Simulation summary

* K2Se [Fdd2]: PET-OMat-S (machine-learned potential) volume 37.3 Å³ per atom [experimental value: K2Se (Fm-3m): volume = 37.69 Å³/atom (diffraction)]
* ZnO [F-43m, No. 216]: DFT-PBEsol volume 11.8 Å³ per atom [experimental value: ZnO (P63mc): volume = 11.90 Å³/atom (293 K, diffraction)]
* Zr2Pt2GaSb [I-42d], +0.8% uniaxial strain along [110]: PET-OMAD-S (machine-learned potential) volume 20.4 Å³ per atom
* Ca4BiTe2Br [I4/mmm]: DFT-HSE06 volume 32.4 Å³ per atom
* Ga3AlN4 [Pmm2, No. 25]: SevenNet-0 (machine-learned potential) volume 11.4 Å³ per atom
* YRuO3 [Pnma], +0.8% biaxial strain in the (010) plane: DFT-HSE06 volume 11.5 Å³ per atom
* In2Zn [I4/mcm, No. 140]: HSE12s+SOC volume 22.7 Å³ per atom
* InAlS3 [Cc]: DFT-r2SCAN volume 24.4 Å³ per atom
* Mo3Ta2C2N3 [P-6m2, No. 187]: MACE-MPA-0 (machine-learned potential) volume 10.5 Å³ per atom
* Ta4W5 [C2/m, No. 12]: DFT-PBEsol volume 16.4 Å³ per atom
* Rb2Zn2OSe2 [C2/m]: DFT-r2SCAN volume 24.0 Å³ per atom
* LiZnN [F-43m], +1% uniaxial strain along [111]: PET-OMat-S+D3(BJ) (machine-learned potential) volume 9.6 Å³ per atom [experimental value: unstrained LiZnN (F-43m): volume = 9.67 Å³/atom (diffraction)]
* HgCd2Te3 [P3m1, No. 156]: vdW-DF3-opt1 volume 34.7 Å³ per atom
* Fe3Ge [Pm-3m], -1.6% biaxial strain in the (001) plane: SevenNet-l3i5 (machine-learned potential) volume 12.1 Å³ per atom [experimental value: unstrained Fe3Ge (P63/mmc): volume = 12.21 Å³/atom (diffraction)]
* VNbCSn [P-6m2, No. 187]: r2SCAN+SOC volume 14.6 Å³ per atom
* Ga2AlPAs2 [I-4m2, No. 119], [100] axis strained uniaxially by +2%: SevenNet-l3i5 (machine-learned potential) volume 22.8 Å³ per atom
* Hg4STe3 [Cm]: DFT-r2SCAN (remark: doubtful: two programs disagree under PBEsol) volume 32.9 Å³ per atom
* BaRhSiGe2 [Fmm2]: DFT-HSE06 volume 20.3 Å³ per atom
* hexagonal diamond Si [P63/mmc], +2% biaxial strain in the (11-20) plane: SCC-DFTB (tight binding) volume 21.0 Å³ per atom [experimental value: unstrained Si (Fd-3m): volume = 20.02 Å³/atom (298 K, diffraction)]
* CuIrBa2 [R3m, No. 160], +0.75% equibiaxial strain in (0001): DFT-PBEsol volume 33.8 Å³ per atom
* AlPdTi [P63/mmc, No. 194], -1% equibiaxial strain in (0001): DFT-PBEsol volume 14.8 Å³ per atom
* Sc4Se3SCl4 [Fmm2, No. 42]: r2SCAN+rVV10 volume 24.2 Å³ per atom
* NiZrP [P-6m2, No. 187]: DFT-r2SCAN volume 14.7 Å³ per atom
* MgBaTe2 [R-3m, No. 166]: rMS-RPBEl volume 35.1 Å³ per atom
* Pb2Sn2S3Te [Pmmm]: mBEEF volume 27.5 Å³ per atom
* half-Heusler SnPdHf: BEEF-vdW volume 21.7 Å³ per atom [experimental value: volume = 20.83 Å³/atom (diffraction)]
* In2Al2PAsSb2 [Fmm2, No. 42]: DFT-PBEsol volume 27.7 Å³ per atom
* CuSbS [Pnma, No. 62]: HISS volume 22.7 Å³ per atom
* Sn2Ag2CaBa [Imm2, No. 44], -0.75% equibiaxial strain in (100): r2SCAN+SOC volume 27.3 Å³ per atom
* Cd2Na2F4BrCl [I4mm, No. 107]: r2SCAN+D4 volume 19.6 Å³ per atom
* L10 IrNb, [100] axis strained uniaxially by -1%: PET-OMAD-S (machine-learned potential) volume 15.5 Å³ per atom [experimental value: unstrained IrNb (P4/mmm): volume = 15.66 Å³/atom (diffraction)]
* SrBaNa2As2 [P-4m2, No. 115]: DFT-r2SCAN volume 33.0 Å³ per atom